formula; space group; system; method; result; measured
EuAu4Cd2; I4/mmm; -; DFT-r2SCAN; "shear modulus 26 GPa; Young's modulus 72 GPa"; -
Na2Ni2TeO6; Pnma; -; r2SCAN+U; "density 4.95 g/cm³; energy above competing phases -39 meV/atom"; -
Ta4CN3; P63/mmc; -; DFT-r2SCAN; volume 10.8 Å³ per atom; -
CsRbPa2Se6; Amm2; -; r2SCANh; "calculated least direct gap 2.02 eV; density 5.79 g/cm³"; -
LaTh2PS4; Pmc21; -; DFT-r2SCAN; formation energy -2.10 eV per atom; -
V2ReOs2Al; P-3m1; -; DFT-r2SCAN; bulk modulus 294 GPa; -
BaMg2P2; I4/mmm; -; r2SCAN+rVV10; "density 3.45 g/cm³; energy above competing phases 27 meV/atom; cohesive energy 3.70 eV/atom"; -
ScF3; Pm-3m; -; DFT-HSE06; calculated least direct gap 9.31 eV; -
PdPt3S4; P42/m; -; HSEsol; "calculated least direct gap 1.37 eV; calculated band gap with spin-orbit coupling 1.21 eV; density 10.25 g/cm³; energy above competing phases 17 meV/atom"; -
Be3HCl5; Cc; gap: HSE06; the Bethe-Salpeter equation (on r2SCAN's bands); "binding energy of the lowest singlet exciton by the Bethe-Salpeter equation 1.805 eV; height of the first bright exciton above the lowest singlet 276 meV; total oscillator strength of the first bright exciton 0.39 per nm³; best-polarised oscillator strength of the first bright exciton 1.2 per nm³; height of the lowest singlet exciton above the lowest triplet 265.4 meV"; -
LuTaGe; I4/mmm; -; DFT-r2SCAN; magnetic moment 0.13 μB per atom; -
Ba3Pb2O7; I4/mmm; -; DFT-r2SCAN; "density 7.68 g/cm³; cohesive energy 4.72 eV/atom"; -
NaCdVO4; Cmcm; -; DFT-r2SCAN; volume 13.4 Å³ per atom; volume = 13.19 Å³/atom (diffraction)
RbKPbO3; C2/c; -; DFT-r2SCAN; "density 5.32 g/cm³; energy above competing phases 10 meV/atom; cohesive energy 3.52 eV/atom"; -
orthorhombic lanthanum yttrium oxide; -; -; DFT-PBE; magnetic moment 0.00 μB per atom; -
MnB2O4; C2/c; double counting: following, kelvin: 600; PBEsol+DMFT at 600 K, paramagnetic; "gap of the paramagnet by DMFT 6.0 eV; paramagnet's largest lasting local moment along one axis by DMFT 4.9 μB; largest instantaneous local moment along one axis by DMFT 4.88 μB"; -